Computed values

1. rutile SnO2 (space group P42/mnm): optB88-vdW second-order elastic constant C33 383 GPa, second-order elastic constant C44 87.2 GPa, second-order elastic constant C66 186 GPa [lab value: C33 449 GPa (single crystal, ultrasonic pulse superposition), C44 103.7 GPa (single crystal), C66 207.4 GPa (cassiterite (rutile structure), 298 K)]